Simulation summary

compound & symmetry & theory & magnetization M [μ_B/atom] & lab value \\
\hline
Cs₂PdCrS₄ & Fddd & r2SCAN+rVV10 & 0.00 & - \\
Rb2NaCoF6 & Immm & r2SCAN+U & 0.00 & - \\
RbYCo₂Cl₈ & C2/m & r2SCAN+U+rVV10 & 0.00 & - \\
CuSbF₆ & P-31c & r²SCAN & 0.00 & - \\
CoPd₆Cu & P4/mmm & r²SCAN & 0.47 & - \\
MnCoB & Pmma & r²SCAN & 1.32 & - \\
Mn3Fe5 & Pmm2 & r²SCAN & 0.00 & - \\
Mn2CoIn & Imm2 & r²SCAN & 0.00 & Mn2CoIn (F-43m): saturation moment per atom = 0.475 μB (polycrystal, 5 K, SQUID) \\
Bi₂MnCrO₆ & P1 & r2SCAN+U & 0.70 & - \\
CaFeAgP & P4/nmm & r²SCAN & 0.00 & - \\
BiCr2WO8 & Cmmm & r2SCAN+U & 0.02 & - \\
Sc4Co3In & P4/mmm & r²SCAN & 0.18 & - \\